Calculated properties

Formula, Space group, System, Method, Remark, Theoretical electronic band gap [eV], experimental value
CdMg3O4, P3m1, -, PBE, -, 1.25, -
Ge2Y2Te5, No. 164, -3% (0001) biaxial strain, PBE, -, 0.92, -
GeSiO4, Cmmm, "+2% uniaxial strain along [100], other dimensions held", GW (G₀W₀@PBE), -, 4.80, -
SrSnO3 (strontium stannate), No. 74, -, HSE06@PBE, -, 3.06, SrSnO3 (Pnma): band gap = 4.1 eV
Sb2Te3, R-3m, +1% biaxial strain in the (0001) plane, HSE06+D3(BJ), "doubtful: the step to a band edge, which was taken from another method's bands, may not hold here", 0.00, "unstrained Sb2Te3 (rhombohedral, R-3m): band gap = 0.3 eV"
Zr2NbCN2, Imm2, -, WC, -, 0.00, -
Ba2ZrTiO6, No. 99, -, r2SCAN0, -, 4.99, "Ba2ZrTiO6 (alloy, Pm-3m): band gap = 3.3 eV (diffuse reflectance)"
W3ReS4Se4, No. 187, -, LDA, -, 0.00, -
ordered Ge0.9375Si0.0625, No. 156, +2.4% (0001) biaxial strain, PBE, -, 0.00, -
Ir3Al, No. 221, at the lattice parameters of Ir3In, rev-vdW-DF2, -, 0.00, -
SrRuO3 (SRO), No. 63, -, PBE, -, 0.00, "SrRuO3 (phase not stated): band gap = 0 eV (metallic, no gap)"
ordered Sn0.125Ge0.125Si0.75, No. 8, "+1.6% equibiaxial strain in (010), other strain components zero", PBE0@PBE, -, 1.43, -
Y3Ni13B2, P6/mmm, +1.5% biaxial strain in the (0001) plane, PBEsol, -, 0.00, -
high quartz (silica), -, -, HSE06@PBE, -, 7.45, SiO2 (phase not stated): band gap = 9.0 eV (indirect)
CdMgSSe, R3m, -, r2SCAN, -, 1.95, -
zircon-type LuPO4, I41/amd, -, HSE06@PBE, -, 8.00, optical gap = 8.6 eV (host exciton creation energy)
Bi3SbTe6, -, "nanosheet, uniaxial strain of +2.4% parallel to the shortest primitive vector", revPBE+D3(BJ), -, 0.77, -
Cr3MnSi4, R3, "+1.6% biaxial strain in the (0001) plane, other dimensions held", PBE, -, 0.00, -
InCuS, Pma2, -, optB88-vdW, -, 0.00, -
zinc-blende SiGe, F-43m, -, HSE06, -, 1.19, "Si0.5Ge0.5 (alloy, amorphous): optical gap = 1.43 eV (film, hydrogenated a-Si,Ge:H, about 50 at.% Ge, magnetron sputtered, Tauc plot)"
Ag2GaAlS4, No. 39, -, HSE03, -, 1.30, -
KLaSn2O6, No. 123, uniaxial strain ∥ [001]: -1%, PBE+D3, -, 1.36, -
Nb3Co2Ni2Si5, No. 25, -, r2SCAN, -, 0.00, -
MnFe2Ni3, P4/mmm, +0.8% biaxial strain in the (001) plane, LDA, -, 0.00, -
Ga2AlP3, No. 119, -, HSE06@PBE, -, 2.33, -
PbSnO2, No. 99, uniaxial strain ∥ [001]: +1%, PBE+D3, -, 0.75, -
Ta3W2Ru5, No. 10, -, LDA (VWN), -, 0.00, -
AgCuTa2O6, No. 155, uniaxial strain ∥ [0001]: +1%, HSE06, -, 2.08, -
TlGaSSe, -, nanosheet, HSE06, -, 1.09, -
α-sodium disulfide, No. 189, uniaxial strain ∥ [11-20]: +1%, PBEsol, -, 0.76, -
La2ScAlS6, No. 123, -, r2SCAN, -, 1.37, -
InGa2AlP4, No. 115, uniaxial strain ∥ [001]: +1.5%, HSE06@PBE, -, 2.14, -